Simulation summary

DFT (PBEsol) run on TaSn3Se8, antimony replacing tin (SbSn) (site 1 of 2) in a sheet, 1-in-6 replacement finished: vacuum work function = 5.5 eV
DFT (PBE) run on BaRhAgAs2 (I-4m2), (100) surface, 8.9 Å film finished: vacuum work function = 3.9 eV
r2SCAN meta-GGA run on AgCuIn4 (I422), (100) surface, 6.8 Å film finished: vacuum work function = 4.2 eV
DFT-LDA run on Au (Fm-3m), (110) surface, 17.2 Å film finished: vacuum work function = 5.4 eV; vs measured: work function 5.37 eV (fcc, (110) face)
DFT (PBEsol) run on (110) tetragonal TiRu2Al surface (P4/mmm), 10.7 Å thick finished: vacuum work function = 4.7 eV
DFT (PBEsol) run on white tin (elemental tin), (100) surface plane, 17.3 Å thick finished: vacuum work function = 4.1 eV; vs measured: work function 4.4 eV ((100) face)
DFT (PBEsol) run on NbWC2 (P4/mmm), (110) surface, 4.4 Å film finished: vacuum work function = 3.9 eV
DFT (PBE) run on (100) orthorhombic TiPtSi2 surface (Pmn21), 6.1 Å thick finished: vacuum work function = 4.5 eV
r²SCAN+rVV10 run on (001) rock-salt zirconium mononitride surface, 15.9 Å thick finished: vacuum work function = 2.2 eV; vs measured: ZrN (Fm-3m): work function 3.9 eV
DFT-LDA run on antimony tritelluride, bismuth replacing tellurium (BiTe) (6-fold site) in a sheet, doped with 8.33% bismuth, biaxially strained in-plane by -0.5% finished: vacuum work function = 4.9 eV
DFT (PBEsol) run on (110) D03 triiron aluminide surface, 8.0 Å thick finished: vacuum work function = 4.8 eV
DFT-LDA run on (10-10) rhombohedral Sc2CO surface (R-3m), 4.6 Å thick finished: vacuum work function = 4.0 eV